{"compound": "Ba3FeRuO8", "space_group": "R3m", "method": "DFT (r2SCAN)", "magnetic moment [μB per atom]": 0.41}
{"compound": "CHN", "space_group": "I4mm", "system": "at 2 GPa", "method": "rev-vdW-DF2", "median energy of the optical transitions [eV]": 8.494}
{"compound": "CoPd3", "space_group": "P4/nmm", "method": "DFT-LDA", "magnetic moment [μB per atom]": 0.56, "measured": "CoPd3 (phase not stated): saturation moment per atom = 0.84 μB"}
{"compound": "ZrSPo", "space_group": "Pnma", "method": "HSE06+D3(BJ)", "volume [Å³ per atom]": 26.1}
{"compound": "HPC-bismuth trioxide", "method": "DFT (PBEsol)", "hole mass (harmonic mean over directions) [m_e]": 2.917}
{"compound": "Cu5Au5Sn2", "space_group": "P2", "method": "DFT (r2SCAN)", "shortest distance from Sn to its first shell of neighbours [Å]": 2.711, "longest distance from Sn to its first shell of neighbours [Å]": 2.969}
{"compound": "C10H12Br2CuN4O2", "space_group": "P-1", "system": "at 4 GPa", "method": "r2SCAN+D3(BJ)", "lattice constant b [Å]": 7.019, "lattice constant c [Å]": 11.20, "density [g/cm³]": 2.660, "mean distance to the nearest neighbour [Å]": 1.258, "change in volume [%]": -15.27, "measured": "C10H12Br2CuN4O2 (P-1): a = 3.926, b = 7.471, c = 11.568 Å (single crystal, 123 K, single-crystal X-ray diffraction, on the paper's own axes)"}
{"compound": "Ge6SSe3Te2", "space_group": "P3m1", "method": "DFT (r2SCAN)", "formation energy [eV per atom]": -0.11}